GGA-PBEsol gives cryolite (sodium hexafluoroaluminate) a volume of 11.9 Å³/atom. In experiments on it, the volume is 11.79 Å³/atom (295 K, diffraction).